Simulation summary

Crystal; Space group; Case; Method; Remark; Result; measured
tetragonal VAsO₅; P4/nmm; -; HSE06+D3; -; volume per atom 12.8 Å^3/atom; VAsO5 (P21/c): volume 11.92 Å³/atom (298 K, diffraction)
tetragonal Mg₂HgZnS₄; I4̄2m; -; PET-OMat-S+D3(BJ) (machine-learned potential); -; "elastic tensor component C44 28.19 GPa; νH 0.356; polycrystalline P-wave velocity 4.631 km s⁻¹; speed of sound (shear waves, polycrystal) 2.191 km s⁻¹; Debye characteristic temperature from elastic data 260.6 K"; -
orthorhombic AuCo₂Sn₂; Pmma; -; PBEsol; -; "crystal density 11.41 g/cm³; average nearest-neighbor distance ⟨dNN⟩ 2.584 Å; lattice parameter along the a axis 5.389 Å; lattice parameter b 4.161 Å; unit-cell edge length c 7.165 Å; mean distance d_avg of the 12 nearest atoms from the Au site 2.842 Å"; -
tetragonal Ta₄NbC₄; I4/m; -; MACE-MPA-0 (machine-learned potential); -; "modulus of rigidity (Hill average) 163.4 GPa; E_VRH 414.2 GPa; elastic tensor component C11 502.0 GPa; elastic tensor component C12 173.1 GPa; elastic tensor component C13 172.6 GPa; elastic tensor component C33 641.9 GPa"; -
monoclinic Ag₂HgSnS₃Se; Pm; -; WC; -; calculated Eg 0.00 eV; -
monoclinic NaO₂Br; C2/c; at the lattice parameters of NaO₂Cl; v2-sregTM; -; calculated Eg 1.69 eV; -
rhombohedral In₄Al₂P₃Sb₂As; R3; -2.25% biaxial strain parallel to (101̄0); HSE06; -; calculated Eg 0.46 eV; -
In2Fe2SbTe3; Imm2; -; PET-OMat-S (machine-learned potential); -; E_f 0.12 eV/atom; -
trigonal LaFeN₂; P3₁21; -; MACE-MPA-0 (machine-learned potential); -; "elastic tensor component C44 63.04 GPa; νH 0.314; polycrystalline P-wave velocity 5.476 km s⁻¹; speed of sound (shear waves, polycrystal) 2.854 km s⁻¹; Debye characteristic temperature from elastic data 394.2 K"; -
L12 Pt₃In; Pm3̄m; +1.6% [110] uniaxial strain, lateral dimensions fixed; r²SCAN; -; "average nearest-neighbor distance ⟨dNN⟩ 2.842 Å; shortest Pt–neighbor distance in the first coordination shell 2.842 Å; maximum first-shell Pt–neighbour separation r_max 2.887 Å"; -
MgNb2B6; P6/mmm; -; PET-MAD-S 1.6 (machine-learned potential); without LO-TO splitting; top zone-centre optical mode 781 cm-1; -
LuMgSn2; P4/nmm; -; MS-PBEl; -; DOS near EF (about ±0.2 eV) 0.493 states/eV per atom; -
hexagonal Mg₇Ga; P6̄m2; at the lattice parameters of Mg₇Sn; PBEsol; doubtful; DOS near EF (about ±0.2 eV) 0.406 states/eV per atom; -
trigonal TaSi₂C₃; P3m1; external pressure of 6 GPa; PBEsol; -; volume per atom 11.2 Å^3/atom; -
orthorhombic PdPt; Cmmm; -; r²SCAN; doubtful: the cells may differ in a second way, such as a distortion that only some of them made, so their differences needn't come from the stated change; E_f 0.00 eV/atom; -
triclinic C₉H₆FNO₃Se; P1̄; at the lattice parameters of C₉H₆FNO₃S; r2SCAN+D3(BJ)-ATM; doubtful; me* 3.16 m₀; -
Y6CoBiSb; P-6; +2% biaxial strain in the (10-10) plane; r²SCAN; -; "unit-cell edge length c 4.200 Å; crystal density 6.088 g/cm³; average nearest-neighbor distance ⟨dNN⟩ 3.042 Å; shortest Sb–neighbor distance in the first coordination shell 3.224 Å; maximum first-shell Sb–neighbour separation r_max 3.328 Å; strain along the (101̄0) plane normal -1.788 %"; -
tetragonal NiPtPd₄Au₂; I4/mmm; -; HSE06; -; "DOS near EF (about ±0.2 eV) 0.351 states/eV per atom; spin polarisation near the Fermi level -44.44 %; maximum local spin moment 1.505 μB"; -
tetragonal Ba₂CuNi₃P₈; P4̄m2; -; HSE06; -; DOS near EF (about ±0.4 eV) 0.203 states/eV per atom; -
Mg4La2AuAg; Amm2; Amm2 order with 44% unlike pairs; PET-OMat-S (machine-learned potential); -; incompressibility 48 GPa; -
3R-ScAgO₂; -; -; SevenNet-l3i5 (machine-learned potential); -; "modulus of rigidity (Hill average) 32.70 GPa; E_VRH 90.17 GPa; elastic tensor component C11 184.9 GPa; elastic tensor component C12 70.13 GPa; elastic tensor component C13 81.56 GPa; elastic tensor component C33 310.8 GPa"; -
Rb2PdH6; Fm-3m; -; r²SCAN; -; incompressibility 15 GPa; -
monoclinic Nb₂Pt₇; C2/m; -; PET-OMat-S (machine-learned potential); -; incompressibility 221 GPa; -
fcc Pd; -; -; LDA; doubtful: the differences between the cells may be largely numerical noise or rounding; incompressibility 226 GPa; bulk modulus 180.8 GPa (300 K)
Mo4IrCoSi2; P-4m2; -; r²SCAN; -; E_f -0.08 eV/atom; -
triclinic HgZn₂Cd₂STe₄; P1; P1 ordering, 56% unlike pairs; r²SCAN; -; me* 0.09 m₀; -
tetragonal Ni₂FeCo; I4̄m2; -; HSE03; -; net spin moment 1.59 Bohr magnetons per atom; -
trigonal Ba₂NiZn₃Si₂; P3m1; -; r2SCAN+rVV10; -; volume per atom 22.3 Å^3/atom; -
hexagonal V₂SiP₂S₂; P6̄m2; -; LDA; -; E_f -0.45 eV/atom; -
monoclinic PbHfSiO₅; C2/c; -1.5% biaxial strain parallel to (100); r²SCAN; doubtful; me* 1.40 m₀; -
orthorhombic SrRu₂Ga₅; Immm; -; HSE06; -; DOS near EF (about ±0.2 eV) 0.410 states/eV per atom; -
tetragonal Y₂RuPt₃Si₄; P4̄m2; -; PBEsol; without LO-TO splitting; top zone-centre optical mode 444 cm-1; -